We ran DFT (r2SCAN) on PbGeTeO6 [P-6c2, no. 188] and found that its hole mass (harmonic mean over directions) is 0.719 m_e, its shear modulus (Hill average) is 48.12 GPa, its Young's modulus (Hill average) is 126.9 GPa, its elastic constant C11 is 247.6 GPa and its elastic constant C12 is 125.2 GPa.
When La4SbSe2S [Fmmm, no. 69] is calculated with DFT (PBEsol), the formation energy is -1.85 eV per atom.
When cubic perovskite SrTaO3 [Pm-3m] (+4.5% biaxial strain in the (110) plane, other dimensions held) is calculated with hybrid DFT (HSE06), the computed band gap is 0.00 eV.
We ran hybrid DFT (HSE06) on Ca2SrAl2As4 [C2/m] (+6.75% shear strain between [001] and [010]) and found that its computed band gap is 0.58 eV.
Experiment gives BeGeN2 (Pmc21) a band gap of 4.9 eV (powder, diffuse reflectance). When BeGeN2 [I-42d] is calculated with DFT-LDA, the computed band gap is 3.19 eV.
We ran SevenNet-0 (machine-learned potential) on intermetallic Ni5InSn2 [R3m, no. 160] (at 2 GPa) and found that its volume is 15.2 Å³ per atom.
In experiments on UBi (Fm-3m), the ordered moment is 3 μB (for U, neutron diffraction). When NaCl-type uranium monobismuthide is calculated with HISS, the density of states within about 0.2 eV of the Fermi level is 0.060 states/eV per atom, the spin polarisation near the Fermi level is 70.13 % and the largest spin moment on one atom is 2.876 μB.
We ran MACE-MPA-0 (machine-learned potential) on intermetallic Fe2Pd8Co [C2/m, no. 12] and found that its bulk modulus is 164 GPa.
When CrVO4 (chromium orthovanadate) [C2/m, no. 12] is calculated with PBEsol+DMFT, the largest lasting moment of a d shell in the paramagnet is 2.838 μB and the largest instantaneous moment of a d shell is 3.014 μB.
Experiment gives PdSe2 (orthorhombic, Pbca) a band gap of 0.4 eV (polycrystal, thermal gap, p-type). When 1T-palladium diselenide is calculated with LAK (remark: doubtful: it relaxed to a cell whose proportions differ from the given one's by over 8%), the computed band gap is 0.00 eV.
We ran DFT (PBEsol) on TlMnF3 (thallium manganese fluoride) [Pm-3m, no. 221] (-2% uniaxial strain along [001]) and found that its mean electron effective mass is 0.47 electron masses.
When intermetallic Fe3Cu4 [R3, no. 146] (on the lattice of Fe3Ni4) is calculated with hybrid DFT (HSE06), the density of states within about 0.2 eV of the Fermi level is 0.280 states/eV per atom, the spin polarisation near the Fermi level is -26.03 % and the largest spin moment on one atom is 3.118 μB.
We ran GAM on FePSe [P21/c, no. 14] (+0.75% uniaxial strain along [001]) and found that its computed smallest direct gap is 0.571 eV.
We ran hybrid DFT (HSE06) on PdCr2Te4 (palladium chromium telluride) [C2/m, no. 12] (remark: not the ground state) and found that its largest spin moment on one atom is 3.344 μB.
We ran DFT (r2SCAN) on InGa2Sc3N6 (indium gallium scandium nitride) [Amm2, no. 38] and found that its density is 5.083 g/cm³, its mean distance to the nearest neighbour is 2.052 Å, its lattice constant a is 4.567 Å, its lattice constant b is 3.593 Å, its lattice constant c is 18.84 Å and its mean distance from the Sc site to its first shell of neighbours is 2.121 Å.
When CrTiCl5 [Immm] is calculated with hybrid DFT (HSE06) (remark: doubtful), the computed band gap is 1.62 eV.